DFT results

Task: estimate the MACE-MPA-0+D3(BJ) (machine-learned potential) result for Al$_{3}$Ga$_{3}$NP$_{5}$ (Cm, No. 8) (+3% uniaxial strain along [010]).
Answer: mean atomic volume 18.7 Å³/atom

Q: What does revPBE give for CdS (P63/mmc)?
A: The Hill-averaged shear modulus G$_{H}$ is 14.76 GPa, the aggregate Young's modulus Y (VRH) is 41.31 GPa, the single-crystal elastic constant C11 is 91.74 GPa, the single-crystal elastic constant C12 is 59.72 GPa and the single-crystal elastic constant C13 is 46.05 GPa.
In experiments on CdS (P63mc), the Young's modulus is 42 GPa. In experiments on CdS (hexagonal, P63mc), the shear modulus is 15 GPa (293 K, polycrystal average from single-crystal data).

Q: What does GLLB-SC give for yttrium aluminum oxide (YAl$_{3}$O$_{6}$) (R3, No. 146)?
A: The effective mass of electrons is 0.46 m_e.

Q: What does PBE give for Lu2ScAl9 (P-3m1)?
A: The mean atomic volume is 18.0 Å³/atom.

Q: What does r²SCAN give for millerite-type nickel monoselenide?
A: The calculated bandgap is 0.00 eV.

Q: What does MACE-MPA-0 (machine-learned potential) give for scandium orthoaluminate (C2/m, No. 12) (+1.6% biaxial strain in the (001) plane)?
A: The strain energy is 6.114 meV per atom and the ⟨σ$_{∥}$⟩ (tension positive) is 5.182 GPa.

Task: estimate the PBE result for TiSi$_{3}$O$_{8}$ (P3m1, No. 156).
Answer: ρ$_{calc}$ 1.893 g/cm3, mean NN distance 1.636 Å, a-axis lattice constant 5.404 Å, lattice constant c 9.019 Å and mean bond length between the Ti site and its 4 nearest neighbours 1.791 Å

Task: estimate the PBEsol result for Rb$_{2}$N$_{2}$O$_{3}$Se$_{2}$S (Pm, No. 6) (+1.6% biaxial strain in the (001) plane).
Answer: a-axis lattice constant 5.755 Å, unit-cell parameter b 6.360 Å, lattice constant c 6.709 Å, ρ$_{calc}$ 2.974 g/cm3, mean NN distance 1.769 Å and minimum first-shell coordination distance d$_{min}$ of N 1.244 Å

Task: estimate the PBE+U result for Ni2NF (R3m).
Answer: DOS within ~0.2 eV of E$_{F}$ 0.424 states/eV per atom, mean Fermi velocity ⟨v$_{F}$⟩ 3.053 10⁵ m/s, spin polarization near E$_{F}$ -54.38 % and maximum site-projected spin moment 1.596 Bohr magnetons

Task: estimate the HSE06 result for BiSbSe$_{3}$ (C2, No. 5).
Answer: calculated smallest direct gap 1.246 eV

Task: estimate the rSCAN result for YZrNO2 (Pmma) (remark: doubtful: it includes the strain energy of another functional's geometry).
Answer: ΔE$_{f}$ -2.77 eV/atom

Task: estimate the SCAN result for LaBiAl2O6 (I-42m) (remark: doubtful: it includes the strain energy of another functional's geometry).
Answer: ΔE$_{f}$ -3.00 eV/atom

Task: estimate the PBE result for ordered Sc$_{0.25}$In$_{0.25}$Al$_{0.5}$N (I-4, No. 82) (+2% biaxial strain in the (001) plane, other dimensions held).
Answer: low-frequency dielectric constant 11.7

Q: What does PBEsol give for ordered Ga$_{0.8}$Al$_{0.2}$P$_{0.4}$As$_{0.6}$ (R3m, No. 160) (-0.75% biaxial strain in the (0001) plane)?
A: The mean atomic volume is 21.4 Å³/atom.

Task: estimate the r²SCAN result for Nb4Se3 (R-3m) (on the lattice of Bi4Se3).
Answer: DOS within ~0.2 eV of E$_{F}$ 0.457 states/eV per atom

Q: What does r²SCAN give for Cu2ZnSnSe4 (I-42m)?
A: The mean atomic volume is 23.1 Å³/atom.
In the lab, it shows a volume of 22.93 Å³/atom (diffraction).

Q: What does PBE give for Li2HCl (R-3m)?
A: The ΔE$_{f}$ is -1.04 eV/atom.

Task: estimate the PBEsol result for cadmium zinc tin oxide (CdZnSnO$_{4}$) (Imma, No. 74) (+0.8% biaxial strain in the (010) plane).
Answer: d$_{max}$ from O to its first coordination shell 2.340 Å and relative change in the (010) interplanar spacing -0.633 %

Task: estimate the PBEsol result for InAl2GaP3Sb (P1).
Answer: effective mass of electrons 0.13 m_e

Q: What does PBEsol give for gallium(III) antimonide (on the lattice of GaBi) (remark: without LO-TO splitting)?
A: The highest phonon wavenumber at q = 0 (without LO–TO splitting) is 191 1/cm.
Measurements on GaSb (F-43m) find a highest zone-centre phonon of 226 cm⁻¹ (by Raman scattering, on a bulk sample).

Q: What does r²SCAN give for LiH$_{2}$OCl (Cmcm, No. 63) (+1.5% biaxial strain in the (100) plane, other dimensions held) (remark: without LO-TO splitting)?
A: The highest phonon wavenumber at q = 0 (without LO–TO splitting) is 3533 1/cm.

Task: estimate the r²SCAN result for ordered SnZnS$_{1.5}$Se$_{0.5}$ (P3m1, No. 156).
Answer: calculated bandgap 0.83 eV

Task: estimate the r²SCAN result for ScP (P63/mmc) (remark: doubtful).
Answer: DOS within ~0.2 eV of E$_{F}$ 0.053 states/eV per atom

Q: What does LDA give for Cu3TaSe2S2 (Cmm2) (-1% biaxial strain in the (001) plane)?
A: The strain energy is 1.673 meV per atom and the ⟨σ$_{∥}$⟩ (tension positive) is -1.247 GPa.

Q: What does PBEsol give for ordered In$_{0.5}$Ga$_{0.5}$P$_{0.5}$Sb$_{0.5}$ (P3m1, No. 156)?
A: The ΔE$_{f}$ is -0.04 eV/atom.

Q: What does rigid-ion Morse (force field) give for Mg2SnGeO6 (R3)?
A: The single-crystal elastic constant C44 is 107.8 GPa, the Voigt-Reuss-Hill Poisson ratio ν$_{VRH}$ is 0.276, the polycrystalline longitudinal sound velocity is 8.018 km/s, the shear sound speed (polycrystalline) is 4.462 km/s and the elastic Debye temperature θ$_{D}$ is 677.9 K.

Q: What does MACE-MPA-0 (machine-learned potential) give for molybdenum tantalum niobium carbide (MoTaNbC$_{3}$) (P3m1, No. 156)?
A: The ΔE$_{f}$ is -0.35 eV/atom.

Q: What does MACE-MPA-0 (machine-learned potential) give for ordered AlP$_{0.5}$As$_{0.25}$Sb$_{0.25}$ (P-42m, No. 111) (-2.4% uniaxial strain along [110])?
A: The mean atomic volume is 23.0 Å³/atom.

Task: estimate the PET-MAD-S 1.6 (machine-learned potential) result for theta-aluminum(III) oxide (-1% biaxial strain in the (001) plane).
Answer: mean atomic volume 9.2 Å³/atom
Experimentally, unstrained Al2O3 (C2/m) has a volume of 9.37 Å³/atom (diffraction).

Task: estimate the r2SCAN+rVV10 result for SnBeS2 (Cm).
Answer: calculated smallest direct gap 2.532 eV

Q: What does PBE give for a two-dimensional (2D) nanosheet of ordered W$_{0.5}$Mo$_{0.5}$S$_{1.75}$Se$_{0.25}$ (remark: doubtful)?
A: The hole eff. mass (directional harmonic avg.) is 0.502 m_e.

Q: What does PBE give for iron monoxide (Fm-3m, No. 225) (+3% uniaxial strain along [111])?
A: The mean atomic volume is 10.0 Å³/atom.
When unstrained FeO (Fm-3m) is measured, the volume is 10.12 Å³/atom (298 K, diffraction).